DFT results

RPBE gives dhcp Co in #194 a density of states within about 0.2 eV of the Fermi energy of 0.890 states/eV per atom, a Fermi velocity averaged over the Fermi surface of 3.265 10⁵ m/s, a spin polarisation of the electronic states near the Fermi level of -65.78 % and a maximum atom-resolved spin moment of 1.737 Bohr magnetons. When Co (phase not stated) is measured, the ordered moment is 1.71 μB (for Co, spin moment, 3d plus 4s, neutron diffraction).
HSE06@PBE predicts that the (10-10) surface of wurtzite AlN in P63mc (8.1 Å film) has a calculated lowest direct bandgap of 3.849 eV. Experimentally, bulk AlN (P63mc) has a band gap of 6.1 eV.
PBE gives a S-on-O substitution (site 2 of 2) in SiO2 in #182 (1 in 24) a substitution energy E_sub of 4.26 eV.
PBEsol gives the (10-11) surface of Mn4Cu in R-3m (8.5 Å film) (remark: doubtful) a density of states within about 0.2 eV of the Fermi energy of 1.256 states/eV per atom.
r2SCAN+rVV10 predicts that an ultrathin sheet of orthorhombic PdS2 (1 layer) has an ionization potential of 5.73 eV.
PBE predicts that ScAl3O6 in #146 has an average electron effective mass of 2.58 m0.
r²SCAN gives Ti2Cu12AlNi in #42 a mass per unit volume of 8.070 g/cm3, a ⟨d_NN⟩ of 2.510 Å, a lattice parameter along the a axis of 8.506 Å, a unit-cell edge length b of 10.25 Å, a c of 8.909 Å and an Al–neighbour distance averaged over the 12 closest atoms of 2.584 Å.
PBE+D3(BJ) gives a neutral S antisite on the W site (site 2 of 4) in ordered WS1.25Te0.75 in #6 (24-atom cell, from the pure elements) a ΔE_f of 4.83 eV.
MACE-MPA-0 (machine-learned potential) predicts that a Bi-on-Sn substitution (4-fold site) in Sn5C3 in #215 (1 in 20) has a substitution energy E_sub of 0.78 eV.
PBEsol predicts that a rhombohedral GeTe(11-20) slab (6.2 Å film) has a ⟨d_NN⟩ of 2.669 Å, a film thickness t from the outermost nuclear positions of 4.034 Å and a minimum nearest-neighbour distance of 2.564 Å.
r²SCAN predicts that a Ba-on-Cs substitution in rocksalt CsF in #225 (1 in 16) has a substitution energy E_sub of 0.35 eV.
PBEsol gives CdMnSSe in #160 (remark: not the ground state) a Fermi velocity averaged over the Fermi surface of 3.233 10⁵ m/s and a maximum atom-resolved spin moment of 4.160 Bohr magnetons.
PBE0 predicts that a Ga-on-Si substitution in GeSiN2O in #8 (25% Ga) has a calculated electronic gap between occupied and empty levels of 1.166 eV.
PBEsol predicts that an Al2GeSiO7(010) slab in #8 (7.8 Å film) has a ⟨d_NN⟩ of 1.722 Å, a film thickness t from the outermost nuclear positions of 6.900 Å and a minimum nearest-neighbour distance of 1.599 Å.
PBE predicts that a Si2P2O(010) slab in #36 (9.5 Å film) has an electron affinity (EA) of 4.17 eV.
PBEsol gives Co4NiPt3B4 in #38 a formation energy of -0.15 eV per atom.
revPBE gives a wurtzite GaSb(10-10) slab in #186 (3.8 Å film) (remark: doubtful: it includes the strain energy of another functional's geometry) a surface energy γ of 0.28 J m⁻².
PBEsol gives a neutral C-on-Si antisite (next to 4 Ge) in Si3CGe2 in P3m1 (24-atom cell) a density of states within about 0.4 eV of the Fermi energy of 0.133 states/eV per atom.
PBEsol predicts that ZrVC2 in #166 has a mean atomic volume of 10.7 Å3/atom.
PBEsol+D3(BJ) gives LiNbO3-type MgSiO3 an orientationally averaged effective hole mass (harmonic average) of 1.775 m0.
HSE06@PBE predicts that the (10-10) surface of MgS in P63mc (3.5 Å film) has a calculated energy gap of 2.08 eV.
optB86b-vdW gives a Sb-on-Sn substitution in SnCSi6 in #160 (1 in 4) a density of states within about 0.4 eV of the Fermi energy of 0.175 states/eV per atom.
PBE+D3(BJ) gives an ultrathin sheet of ordered BiSbSe0.5Te2.5 in #8 (1 layer) (remark: doubtful) an electron affinity (EA) of 4.32 eV.
PBEsol gives a (001) film of CeTe (about 12 Å thick, with N for the outermost Te) a ⟨d_NN⟩ of 2.518 Å, a geometric thickness (center to center of the outermost atoms) of 8.616 Å and a shortest interatomic distance between a substituted site and the remainder of the film of 2.036 Å.
PBEsol gives hexagonal Na3Sb in P63/mmc a lattice parameter along the a axis of 5.308 Å, a c of 9.440 Å, a mass per unit volume of 2.751 g/cm3, a ⟨d_NN⟩ of 3.102 Å and a Na–neighbour distance averaged over the 9 closest atoms of 3.359 Å. In experiments on it, a = 5.36, c = 9.5 Å (α, hexagonal) and the density is 2.67 g/cm³ (Na3As type).
rev-vdW-DF2 predicts that a CuO(101) slab in #131 (7.6 Å film) has a density of states within about 0.2 eV of the Fermi energy of 0.676 states/eV per atom.
LDA predicts that a neutral C vacancy (site 2 of 2) in graphite (C) in #194 (under +3% of biaxial strain in the (0001) plane, 48-atom cell, from the pure elements) (remark: doubtful: it includes the strain energy of another functional's geometry) has a ΔE_f of 8.29 eV.
PBEsol predicts that Zn substituting for Ag in AgAl6 in C2/m (1 in 4) (remark: doubtful) has a density of states within about 0.4 eV of the Fermi energy of 0.375 states/eV per atom.
PBE predicts that ordered Al0.75In0.25P0.5As0.5 in #6 has an energy relative to the composition-weighted average of In2PAs and Al2PAs in their R3m forms of 25.80 meV atom⁻¹.
LDA gives a sheet of 2H-TaS2 in P63/mmc (1 layer) a work function φ of 6.05 eV. In the lab, TaS2 (P63/mmc) shows a work function of 5.6 eV.
PBEsol predicts that YRh2 in #227 has a lattice parameter along the a axis of 7.442 Å. Measurements on it find a = 7.459 Å (C15 Cu2Mg type).
LDA gives a CdZn2SSe2(010) slab in #8 (6.1 Å film) (remark: doubtful: it includes the strain energy of another functional's geometry) a surface energy γ of 0.51 J m⁻².